Calculated properties

We ran WC on LaBiInS₄Cl (Cm, monoclinic) and found that its atomic volume is 23.2 Å³ per atom.
We ran MACE-MPA-0 (machine-learned potential) on Mo₃AlGa₂Sb₃ (Fmm2, orthorhombic) and found that its atomic volume is 17.4 Å³ per atom.
We ran DFT (r2SCAN) on Zr₂Pt₂GePb (R3m, rhombohedral) and found that its atomic volume is 21.1 Å³ per atom.
When ordered GaTe₀.₂₅S₀.₇₅ (P3m1, trigonal) (-0.75% biaxial strain in the (0001) plane) is calculated with vdW-DF2, the atomic volume is 26.6 Å³ per atom.
We ran BEEF-vdW on Ta₆C₅ (C2/m, monoclinic) and found that its atomic volume is 12.1 Å³ per atom.
We ran DFT-PBEsol on RbBaSrO₆I (R3, rhombohedral) and found that its atomic volume is 18.2 Å³ per atom.
We ran DFT (r2SCAN) on CuPt-ordered Ga2AsSb (R3m) (+3% biaxial strain in the (0001) plane) and found that its atomic volume is 27.0 Å³ per atom.
We ran r2SCAN+SOC on Ta₅W₃N₈ (C2/m, monoclinic) and found that its atomic volume is 10.5 Å³ per atom.
We ran PET-OMAD-S (machine-learned potential) on Cd2Hg2SSeTe2 (Amm2) and found that its atomic volume is 30.4 Å³ per atom.
We ran DFT-PBEsol on Ag₃PtCu₂Al₂ (Fmmm, orthorhombic) and found that its atomic volume is 14.5 Å³ per atom.
We ran PET-OMat-S (machine-learned potential) on ordered Si₀.₅Ge₀.₅ (P3̄m1, trigonal) (+0.75% biaxial strain in the (0001) plane) and found that its atomic volume is 22.2 Å³ per atom.
When Mg₂CdZnO₄ (I4̄2m, tetragonal) (+0.8% biaxial strain in the (001) plane) is calculated with MACE-MPA-0+D3(BJ) (machine-learned potential), the atomic volume is 13.0 Å³ per atom.
We ran DFT-PBEsol on B4P2AsSb (P-4m2) and found that its atomic volume is 13.4 Å³ per atom.
We ran DFT-PBEsol on HgCu2SiS2Se2 (Fmm2) and found that its atomic volume is 20.4 Å³ per atom.
When CsLi2Sb (Amm2) is calculated with CAM-B3LYP, the atomic volume is 32.8 Å³ per atom.
When Y₂CuGa (P4/mmm, tetragonal) is calculated with MS2, the atomic volume is 21.6 Å³ per atom.
We ran SevenNet-l3i5 (machine-learned potential) on In₂S₃ (Imm2, orthorhombic) (+2% uniaxial strain along [100]) and found that its atomic volume is 28.2 Å³ per atom. In experiments on unstrained In2S3 (R-3c), the volume is 21.83 Å³/atom (diffraction).
When Na₂ZnSnCl₆ (R3, rhombohedral) is calculated with hybrid DFT (HSE06), the atomic volume is 25.7 Å³ per atom.
When Bi2TeS (R3m) is calculated with DFT (LDA), the atomic volume is 27.6 Å³ per atom.
We ran PET-OMAD-S (machine-learned potential) on Ag₂Ga₂SeTe₃ (C2, monoclinic) and found that its atomic volume is 28.5 Å³ per atom.
We ran AM05 on BaCuSb (P6̄m2, hexagonal) and found that its atomic volume is 28.1 Å³ per atom.
We ran r2SCAN+rVV10 on BaIrSiO₆ (P312, trigonal) (-2% uniaxial strain along [11-20]) and found that its atomic volume is 13.6 Å³ per atom.
We ran PBEsol+D3(BJ)-ATM on BeCdO₂ (I4̄2d, tetragonal) (at 3 GPa) and found that its atomic volume is 9.9 Å³ per atom.
When CrCoNi₂ (P4/mmm, tetragonal) is calculated with DFT (r2SCAN), the atomic volume is 10.9 Å³ per atom.
We ran DFT-PBEsol on Ta₄CoSi (I422, tetragonal) (-1.6% uniaxial strain along [110]) and found that its atomic volume is 15.4 Å³ per atom.
We ran SevenNet-0 (machine-learned potential) on RhPt (P4/mmm, tetragonal) and found that its atomic volume is 15.0 Å³ per atom.
We ran hybrid DFT (HSE06) on In4BAs2PSb2 (Cm) and found that its atomic volume is 26.7 Å³ per atom.
When ordered NaCl₀.₇₅Br₀.₂₅ (Pm3̄m, cubic) is calculated with DFT-PBEsol, the atomic volume is 23.1 Å³ per atom.
We ran DFT (r2SCAN) on bct Si (I4/mmm, tetragonal) (at 6 GPa) and found that its atomic volume is 20.0 Å³ per atom. Experimentally, Si (Fd-3m) at ambient pressure has a volume of 20.02 Å³/atom (300 K, diffraction).
We ran PET-OMAD-S (machine-learned potential) on Ca2Hf3ZrIr4 (C222) and found that its atomic volume is 21.6 Å³ per atom.
We ran optPBE-vdW on Cu2HgGeS2Te2 (C2) and found that its atomic volume is 25.3 Å³ per atom.
We ran SOGGA on Ru₂CuAl₃ (Cmmm, orthorhombic) (at 2.5 GPa) and found that its atomic volume is 12.8 Å³ per atom.